{"formula": "Rb2InLuS4", "sg": "P2/m, No. 10", "xc": "optPBE-vdW", "lowest optical phonon at the zone centre (negative if imaginary) [cm⁻¹]": 57.19}
{"formula": "HgCd4STe4", "sg": "R3m", "case": "+0.8% biaxial strain in the (0001) plane", "xc": "Stillinger-Weber (force field)", "remark": "without LO-TO splitting", "top optical phonon [cm⁻¹]": 327}
{"formula": "cubic perovskite MgTlF3", "case": "pressurized to 8 GPa", "xc": "HSE06 hybrid DFT", "theoretical band gap [eV]": 5.10}
{"formula": "BaSr3Mg2As4", "sg": "Cm, No. 8", "xc": "r2SCAN meta-GGA", "volume [Å³ per atom]": 29.9}
{"formula": "TiCuAl6", "sg": "P4/mmm, No. 123", "xc": "PET-OMAD-S (machine-learned potential)", "remark": "without LO-TO splitting", "top optical phonon [cm⁻¹]": 345}
{"formula": "Sc3AlN4", "sg": "Cmmm", "xc": "OFR2", "energy of formation [eV per atom]": -1.90}
{"formula": "TaIr2Cu", "sg": "I4/mmm, No. 139", "case": "under biaxial strain of -1.6% in the (001) plane", "xc": "PET-MAD-S 1.6 (machine-learned potential)", "energy relative to the unstrained cell [meV/atom]": 3.422, "mean in-plane stress, positive in tension [GPa]": -2.336}
{"formula": "Rb2ThAu2Te4", "sg": "C2/m, No. 12", "xc": "PET-MAD-S 1.6 (machine-learned potential)", "bulk modulus [GPa]": 18}
{"formula": "HfSn3O8", "sg": "I-42m, No. 121", "xc": "r2SCAN meta-GGA", "volume [Å³ per atom]": 11.4}
{"formula": "C3FN", "sg": "P21/m, No. 11", "xc": "DD-r²SCANH", "theoretical smallest direct gap [eV]": 8.537}
{"formula": "Ba4Hf3O10", "sg": "I4/mmm, No. 139", "xc": "r²SCAN+D3(BJ)", "lowest optical phonon at the zone centre (negative if imaginary) [cm⁻¹]": 52.16, "mean electronic relative permittivity": 4.213, "long-wavelength refractive index (mean over directions)": 2.053, "birefringence (extraordinary less ordinary index)": 0.009}
{"formula": "InAl3BP5", "sg": "R3m, No. 160", "case": "fixed InAl3BAs5 cell", "xc": "HSE12", "theoretical band gap [eV]": 1.18}
{"formula": "Sc2InAlN4", "sg": "R-3m, No. 166", "xc": "rMS-RPBEl", "mean electron mass [electron masses]": 0.53}
{"formula": "AuCu I", "case": "-0.8% strain applied along the [001] axis", "xc": "PET-OMat-S (machine-learned potential)", "volume [Å³ per atom]": 14.9, "expt.": "unstrained AuCu (P4/mmm): volume = 14.39 Å³/atom (diffraction)"}
{"formula": "Ga3Al2AsSb4", "sg": "Imm2, No. 44", "case": "-0.75% strain applied along the [010] axis", "xc": "PET-OMat-S (machine-learned potential)", "lowest optical phonon at the zone centre (negative if imaginary) [cm⁻¹]": 45.12}
{"formula": "Ba3InN3", "sg": "P63/m", "xc": "PET-OMat-S+D3(BJ) (machine-learned potential)", "lowest optical phonon at the zone centre (negative if imaginary) [cm⁻¹]": 65.93, "mean lattice thermal conductivity at 300 K [W/(m K)]": 2.129, "lattice thermal conductivity across the c axis at 300 K [W/(m K)]": 1.841, "lattice thermal conductivity along the c axis at 300 K [W/(m K)]": 2.704, "mean lattice thermal conductivity at 300 K with a single isotope of each element [W/(m K)]": 2.132}
{"formula": "Mg4S3O5", "sg": "R3, No. 146", "xc": "DFT (PBEsol)", "remark": "doubtful", "hole mass (harmonic mean over directions) [m_e]": 2.099}
{"formula": "ordered Cd0.6Mg0.4Se", "sg": "R3m, No. 160", "case": "[1-100], [11-20] shear strain component = +1.2%", "xc": "r2SCAN meta-GGA", "energy relative to the unstrained cell [meV/atom]": 0.234, "shear stress [GPa]": 0.225}
{"formula": "silver gallium ditelluride", "sg": "I-42d, No. 122", "case": "[100], [001] shear strain component = +1.2%", "xc": "PET-OMAD-S+D3(BJ) (machine-learned potential)", "energy relative to the unstrained cell [meV/atom]": 0.331, "shear stress [GPa]": 0.296}
{"formula": "Ag3CuPd2Sn2", "sg": "Amm2, No. 38", "xc": "DFT (PBEsol)", "lowest optical phonon at the zone centre (negative if imaginary) [cm⁻¹]": 54.78, "electron-phonon coupling constant λ": 0.409, "electrons' mean free path at 300 K [nm]": 8.304}
{"formula": "InAlS3", "sg": "R3c, No. 161", "xc": "r2SCAN meta-GGA", "elastic Debye temperature [K]": 394.1}
{"formula": "Ir2PdGa", "sg": "P4/mmm", "case": "on the lattice of Ir2NiGa", "xc": "r2SCAN meta-GGA", "lowest optical phonon at the zone centre (negative if imaginary) [cm⁻¹]": 45.85}
{"formula": "GaAl2NP2", "sg": "Cm", "xc": "DFT (PBEsol)", "bulk modulus [GPa]": 110}
{"formula": "HfZr3N", "sg": "Pm-3m, No. 221", "xc": "MACE-MPA-0 (machine-learned potential)", "energy of formation [eV per atom]": -0.70}
{"formula": "Ga4Al3PAs6", "sg": "R3m, No. 160", "case": "+3% strain applied along the [0001] axis", "xc": "HSE06 hybrid DFT", "lattice constant a [Å]": 3.977, "lattice constant c [Å]": 70.59, "density [g/cm³]": 4.330, "mean distance to the nearest neighbour [Å]": 2.451, "shortest distance from Ga to its first shell of neighbours [Å]": 2.417, "longest distance from Ga to its first shell of neighbours [Å]": 2.509}
{"formula": "YCu2GeSi", "sg": "I4mm, No. 107", "xc": "PBEsol+SOC", "density of states within about 0.2 eV of the Fermi level [states/eV per atom]": 0.232}
{"formula": "ordered Ge0.25Sn0.75", "sg": "Cmme, No. 67", "xc": "r2SCAN meta-GGA", "density [g/cm³]": 5.251, "mean distance to the nearest neighbour [Å]": 2.688, "lattice constant a [Å]": 4.503, "lattice constant b [Å]": 11.22, "lattice constant c [Å]": 10.73, "mean distance from Sn to its 4 nearest neighbours [Å]": 2.804}
{"formula": "TaNb2Ru6Pt3", "sg": "C2/m, No. 12", "xc": "HSE06 hybrid DFT", "theoretical band gap [eV]": 0.00}
{"formula": "Ni2AuSn2", "sg": "P3m1, No. 156", "case": "pressurized to 6 GPa", "xc": "MACE-MPA-0 (machine-learned potential)", "volume [Å³ per atom]": 16.6}
{"formula": "Nb2Pt", "sg": "I4/mcm, No. 140", "case": "under biaxial strain of -0.8% in the (001) plane", "xc": "DFT (PBEsol)", "density of states within about 0.2 eV of the Fermi level [states/eV per atom]": 0.959, "energy relative to the unstrained cell [meV/atom]": 3.186, "mean in-plane stress, positive in tension [GPa]": -3.647}
{"formula": "ordered PbS0.8Te0.2", "sg": "R-3m, No. 166", "case": "under biaxial strain of -1% in the (11-20) plane", "xc": "r2SCAN meta-GGA", "theoretical smallest direct gap [eV]": 0.694}
{"formula": "stannite AZTS", "xc": "PET-OMAD-S (machine-learned potential)", "remark": "without LO-TO splitting", "top optical phonon [cm⁻¹]": 330}